Calculated properties

We ran optB88-vdW on AlRbSe2 in I4/mcm and found that its atomic volume is 28 A^3/atom. We ran r2SCAN on SiC in Ama2 and found that its atomic volume is 11 A^3/atom. In experiments on SiC (R3m), the volume is 10.35 Å³/atom (diffraction).